ferroelectric LiTaO3 (R3c) was studied in vdW-DF2, where its speed of sound for longitudinal waves equals 5.77 km/s, its transverse sound velocity v$_{t}$ equals 3.42 km/s and its Debye temp. equals 504 K. When it is measured, the longitudinal speed of sound is 6.19 km/s, the transverse speed of sound is 3.514 km/s (trigonal, 298 K, Hill average of measured adiabatic single-crystal elastic constants) and the Debye temperature is 452 K (diffraction, tantalum-rich crystal, X-ray Debye-Waller factor).
Within r2SCAN+rVV10, BiCuOSe (P4/nmm) is found to have a bulk modulus B of 91 GPa. In the lab, it shows a bulk modulus of 83 GPa (powder, synchrotron XRD in diamond anvil cell).
monoclinic W$_{18}$O$_{49}$ was studied in optB86b-vdW, where its spin moment per W atom equals 0.00 μ_B.
beta-MgMoO$_{4}$ was studied in B3LYP, where its average volume per atom equals 13.7 A^3/atom. In experiments on it, the volume is 13.23 Å³/atom (293 K, diffraction).
Within LDA, Ba3Zr2S7 (P42/mnm) is found to have a calculated lowest direct bandgap of 0.73 eV. Experimentally, it has a band gap of 1.28 eV (single crystal, 295 K, photoluminescence peak).
chalcopyrite CdSiAs2 (I-42d) (on the r2SCAN structure) was studied in mTASK, where its calculated energy gap equals 1.93 eV. When it is measured, the band gap is 1.6 eV (chalcopyrite, 298 K).
Within r2SCAN+U, kagome-staircase Ni$_{3}$V$_{2}$O$_{8}$ is found to have a formation energy of -1.90 eV per atom.
Within optB88-vdW, γ-Ge$_{3}$N$_{4}$ is found to have an aggregate shear modulus of 159 GPa, an isotropic Young's modulus of 382 GPa, an aggregate Poisson's ratio of 0.200, a c$_{11}$ of 348 GPa, a c$_{12}$ of 144 GPa and a c$_{13}$ of 144 GPa. When it is measured, the shear modulus is 188 GPa (laser ultrasonics).
Within rev-vdW-DF2, γ'-MoC (P63/mmc) is found to have a c$_{33}$ of 482 GPa, a c$_{44}$ of 172 GPa and a c$_{66}$ of 178 GPa.
Ba$_{2}$YInTe$_{5}$ (Cmc2$_{1}$, orthorhombic) (structure relaxed with r2SCAN+rVV10) was studied in DD-r2SCANH with spin-orbit coupling, where its calculated lowest direct bandgap equals 1.43 eV. As measured, it has a band gap of 1.36 eV (powder, diffuse reflectance).
InNbO$_{4}$ (P2/c, monoclinic) was studied in PET-MAD, Reuss's bound at 300 K, on a structure that the potential relaxed and DFT didn't, where its bulk modulus B equals 168 GPa. In the lab, InNbO4 (P2/c) shows a bulk modulus of 179 GPa (wolframite).
Within r2SCAN, corrected for spin-orbit coupling, rock-salt HfN is found to have a formation energy of -1.87 eV per atom. As measured, it has a formation enthalpy of -88.24 kcal/mol (cubic).